Computed values

## CrNiAs (P-62m)
AM05 results
largest on-site spin moment: 2.863 μB
measured: ordered moment 1.25 μB (powder, for Cr, neutron diffraction)

## ReCl6 (R-3), -2% [0001] uniaxial strain
r2SCAN+rVV10 results
total magnetic moment per atom: 0.14 μB/atom

## TiMoCN (R3m)
MACE-MPA-0 (machine-learned potential) results
frequency of the lowest Γ-point optical mode (negative values denote imaginary frequencies): 56.01 1/cm

## AlNbCSi (R3m)
optB88-vdW results
volume per atom: 13.6 A^3/atom

## WVSe4 (Cmmm)
PBE results
total magnetic moment per atom: 0.12 μB/atom

## Ga2In3P5 (Imm2)
MACE-MPA-0 (machine-learned potential) results
enthalpy of formation: -0.30 eV/atom

## Si5C3 (Pm), uniaxially strained by +2% along [100], zero transverse strain
MEAM (force field) results
elastic strain energy: 3.778 meV/atom
uniaxial normal stress (compression negative): 4.748 GPa

## InGaAs2 (P3m1)
GFN1-xTB (tight binding) results
volume per atom: 25.2 A^3/atom

## AsTe (P63/mmc), wurtzite starting geometry
r2SCAN+D3(BJ) results
mean carrier speed at the Fermi energy: 6.021 10⁵ m/s
energy difference ΔE vs. the rock salt (B1) structure: 239.8 meV/atom

## La2MnCoSi2 (P-4m2), +2% biaxial strain in the (001) plane
PW91 results
total magnetic moment per atom: 0.12 μB/atom

## Co4InZn (P-6m2)
LDA results
total magnetic moment per atom: 0.68 μB/atom

## SnMoS2Se2 (P3m1)
PBE results
remark: doubtful
N(E) within ~0.2 eV of EF: 0.221 states/eV per atom

## CoIr2NiSi4 (Pm)
MACE-MPA-0 (machine-learned potential) results
incompressibility: 186 GPa

## GeBi4Te7 (P-3m1), +1% biaxial strain parallel to (0001)
GFN1-xTB (tight binding) results
elastic strain energy: 0.873 meV/atom
mean in-plane normal stress in the tension-positive convention: 0.462 GPa

## AlBN2 (P-6m2), at 2 GPa
GW (G₀W₀@PBEsol) results
calculated bandgap: 3.59 eV

## Pd3Ni4 (R3m), no spin
revPBE results
remark: doubtful: it includes the strain energy of another functional's geometry
energy with respect to the ferromagnetically initialized state: 82.20 meV per Ni atom